Computed values

crystal, symmetry, system, functional, remark, result, experiment
TaNbPt, P4/nmm, -, r2SCAN, -, mean density of states in a window of roughly ±0.2 eV centred on EF 0.737 states/eV per atom, -
InLaS2, R-3m, -, r2SCAN, -, effective mass of electrons 1.72 m₀, -
CoPtFe5Mn, Amm2, P = 2.5 GPa, TASK, -, net spin moment 2.49 μB per atom, -
Sc2Sr2O5, P4/mmm, uniaxial strain ε = -3% along [100], HSE06, -, unit-cell edge length c 7.921 angstrom; density ρ 4.395 g/cm3; average nearest-neighbor distance 2.177 angstrom; smallest first-neighbour distance of scandium 1.964 angstrom; first-shell Sc bond distance (max.) 2.094 angstrom; average transverse strain 1.513 %, -
Zn3Ni6V2Ta, Cmmm, -, HISS+SOC, -, calculated electronic band gap 0.00 eV, -
InAg2SeS2, Cc, -, PET-OMAD-S (machine-learned potential), -, bulk modulus 60 GPa, -
Ag2Zn5V, I4/mmm, -, PET-OMat-S (machine-learned potential), -, formation energy per atom -0.02 eV atom⁻¹, -
L12 Pd3Ti, Pm-3m, -, HSE06, "doubtful: the average over energy may be far from the value at the Fermi level itself, and can even change the other way", mean density of states in a window of roughly ±0.4 eV centred on EF 0.529 states/eV per atom, -
BiSr2I, R-3m, "P2/m-ordered, unlike-pair fraction 50%", HISS, -, calculated electronic band gap 1.71 eV, -
ordered Cd0.4Zn0.6Se0.6Te0.4, Cm, -, PET-OMAD-S+D3(BJ) (machine-learned potential), -, volume 25.8 Å3/atom, -
PtFeAs6, C2/m, -, PBEsol, -, formation energy per atom -0.36 eV atom⁻¹, -
Ni2Rh3Ba, P6/mmm, -, optB86b-vdW, -, calculated electronic band gap 0.00 eV, -
C2N2Se, Cmce, P = 6 GPa, r2SCAN+D3(BJ), -, first-shell Se bond distance (max.) 1.839 angstrom; ΔV/V0 -23.33 %, -
Cu2Ag, Cmcm, -, r2SCAN, -, mean density of states in a window of roughly ±0.2 eV centred on EF 0.291 states/eV per atom, -
BiScPb2O6, Fm-3m, lattice parameters set to Pb2ScNbO6 values, PBEsol, -, effective mass of electrons 0.38 m₀, -
CuMg2, Fm-3m, -, PBEsol, -, volume 20.0 Å3/atom, CuMg2 (Fddd): volume 18.22 Å³/atom (diffraction)